Within HSE06, Ca-site Sc (Sc_Ca) in trigonal Ca1 Si4 Sr1 (P-3m1, No. 164) (substitution level 1/4) (remark: doubtful: it includes the strain energy of another functional's geometry) is found to have a substitution energy of 0.38 eV.

Within HISS, a sheet of Hf2S3Se (P21/m) (3 layers) is found to have a calculated minimum direct band gap of 2.039 eV.

Within r2SCAN+rVV10, the rhombohedral Au1 Cu2 La1(11-20) surface (R3m, No. 160) (film 8.6 angstroms in thickness) is found to have a density of states within about 0.2 eV of the Fermi energy of 0.578 states/eV per atom.

Within LDA, the orthorhombic Be1 S3 Zn2(010) surface (Imm2, No. 44) (film 5.5 angstroms in thickness) is found to have an ionization potential of 6.07 eV.

monoclinic Al1 B4 In1 N2 Sb4 (Cm, No. 8) was studied in HSE06, where its calculated band gap equals 0.00 eV.

Within r2SCAN, orthorhombic Nb14 Pt1 W1 (Cmmm, No. 65) is found to have a density of states within about 0.4 eV of the Fermi energy of 0.994 states/eV per atom.

Within r2SCAN, a neutral Au vacancy (V_Au) (next to 3 As) in hexagonal As1 Au2 Ba2 Sn1 (P-6m2, No. 187) (supercell of 24 atoms) is found to have a density of states within about 0.4 eV of the Fermi energy of 0.536 states/eV per atom.

PbGe3SSe3 (Cm) was studied in PET-OMat-S (machine-learned potential), where its volume per atom equals 25.1 A^3/atom.

Al-site Zn (Zn_Al) (site 2 of 2) in tetragonal Al3 Ga1 N4 (P-4m2, No. 115) (substitution level 1/24) was studied in DD-r2SCANH, where its calculated largest spacing between adjacent energy levels near the Fermi level equals 4.084 eV, its calculated energy gap between occupied and unoccupied states equals 0.793 eV, its net spin magnetization integrated over the cell equals 1 μ_B and its maximum spin magnetic moment on a single atom equals 0.176 μ_B. In experiments on Al0.75Ga0.25N (alloy, wurtzite, P63mc), the band gap is 5.25 eV (film, 300 K, deep-UV photoluminescence).

Within HSE06, the monoclinic Ga3 La1(001) surface (C2/m, No. 12) (film 13.9 angstroms in thickness) is found to have a calculated band gap of 0.00 eV.

the monoclinic Co1 Cu2(001) surface (P2/m, No. 10) (film 6.2 angstroms in thickness) was studied in PBEsol, where its work function Φ equals 5.08 eV.

TiNiGe (P31m) was studied in PBEsol, where its density of states within about 0.4 eV of the Fermi energy equals 0.705 states/eV per atom.

Neutral Zn on the Ag site (Zn_Ag) in orthorhombic Ag1 Y5 Zn2 (Fmmm, No. 69) (supercell of 32 atoms) was studied in HSE06, where its density of states within about 0.4 eV of the Fermi energy equals 0.812 states/eV per atom.

Within PBEsol, Cu-site Mo (Mo_Cu) in L11 PtCu (R-3m, No. 166) (substitution level 1/16) is found to have a substitution energy of 0.59 eV.

A neutral vanadium vacancy (Vac_V) in tetragonal Cr1 Mo1 V2 (P4/mmm, No. 123) (supercell of 32 atoms) was studied in r2SCAN, where its average nearest-neighbor outward relaxation at the defect site equals -0.025 Å and its largest atomic shift in the host crystal equals 0.113 Å.

monoclinic Nb1 Si8 Ta2 W1 (P2/m, No. 10) was studied in OFR2, where its density of states within about 0.4 eV of the Fermi energy equals 0.242 states/eV per atom.

rhombohedral Pt6 Si1 Y2 (R-3m, No. 166) was studied in PET-MAD-S 1.6 (machine-learned potential), where its isotropic shear modulus μ (Hill approximation) equals 46.61 GPa, its aggregate Young's modulus Y (VRH) equals 127.3 GPa, its elastic stiffness coefficient c11 equals 229.4 GPa, its elastic stiffness coefficient c12 equals 98.98 GPa, its elastic stiffness coefficient c13 equals 141.1 GPa and its elastic stiffness coefficient c33 equals 204.3 GPa.

Within HISS, monoclinic Cu1 Mn1 Sr1 Te3 (P2_1/m, No. 11) is found to have a net magnetic moment μ of 0.69 μ_B/atom.

Within EV93, Ge-site Fe (Fe_Ge) (site 2 of 2) in monoclinic Ge3 O8 Sn1 (C2/m, No. 12) (substitution level 1/9) is found to have a net spin magnetization integrated over the cell of 1.997 μ_B and a maximum spin magnetic moment on a single atom of 1.689 μ_B.

the monoclinic Te3 Ti1 Zr1(010) surface (P2_1/m, No. 11) (film 5.7 angstroms in thickness) was studied in r2SCAN, where its γ_surf equals 0.59 J m-2.

tetragonal Ba1 Ge6 Ir4 (I-42m, No. 121) was studied in r2SCAN, where its a-axis lattice constant equals 6.752 Å and its c lattice constant equals 8.975 Å.

orthorhombic Eu1 Si2 Zn2 (Fmmm, No. 69) was studied in PET-OMat-S (machine-learned potential), where its volume per atom equals 18.6 A^3/atom.

Within PBEsol, Mn substituting for Cu in Ir4Cu3O12 (Im-3) (1 in 6) (remark: doubtful) is found to have a substitution energy of -2.25 eV.

Within HSE06, the orthorhombic La5 Ru1 Sn2(010) surface (Pbam, No. 55) (film 12.5 angstroms in thickness) (remark: doubtful: it includes the strain energy of another functional's geometry) is found to have a γ_surf of 0.84 J m-2.

Within r2SCAN, the hexagonal Cu7 Zn2(10-10) surface (P-62m, No. 189) (film 18.0 angstroms in thickness) (remark: doubtful) is found to have a density of states within about 0.2 eV of the Fermi energy of 0.356 states/eV per atom.

A neutral Se vacancy (V_Se) (next to 3 Sb) in a sheet of In1 S1 Sb1 Se2 (supercell of 35 atoms) was studied in HSE06 (remark: doubtful), where its ionization potential equals 5.50 eV.

the orthorhombic B4 Fe3(010) surface (Immm, No. 71) (film 5.9 angstroms in thickness) was studied in PBEsol, where its work function Φ equals 5.45 eV.

Within r2SCAN, a neutral Nb vacancy (site 6 of 7) in Nb13W3 (Amm2) (32-atom cell) is found to have an average nearest-neighbor outward relaxation at the defect site of -0.104 Å and a largest atomic shift in the host crystal of 0.136 Å.

A neutral N vacancy (V_N) (next to 3 In and 3 Sc) in rhombohedral Al1 In2 N4 Sc1 (R-3m, No. 166) (relative to the pure elements, supercell of 32 atoms) was studied in SevenNet-l3i5 (machine-learned potential), where its E_form equals 2.09 eV.

Al-site Ge (Ge_Al) in trigonal Al1 C2 Ta1 (P3m1, No. 156) (substitution level 1/9) was studied in OFR2, where its density of states within about 0.4 eV of the Fermi energy equals 0.203 states/eV per atom.

Within r2SCAN, Al-site In (In_Al) in tetragonal Al1 Fe4 Si3 (P4/mmm, No. 123) (substitution level 1/4) is found to have an a-axis lattice constant of 3.909 Å, a c lattice constant of 5.559 Å, an average of the 8 shortest interatomic distances from the doping site of 2.478 Å and a volume change per atom of 2.328 %.

Within r2SCAN, N-site P (P_N) (site 2 of 2) in beta-Ge3N4 (P6_3/m, No. 176) (substitution level 1/24) is found to have a calculated largest spacing between adjacent energy levels near the Fermi level of 1.210 eV and a calculated energy gap between occupied and unoccupied states of 1.210 eV.